Calculated properties

| crystal | space group | method | volume [Å³ per atom] | experiment |
|---|---|---|---|---|
| monoclinic GaAl2B5N8 | No. 6 | PBEsol | 7.7 | - |
| tausonite (STO) | - | MACE-MPA-0+D3(BJ) (machine-learned potential) | 12.0 | volume = 11.91 Å³/atom (diffraction) |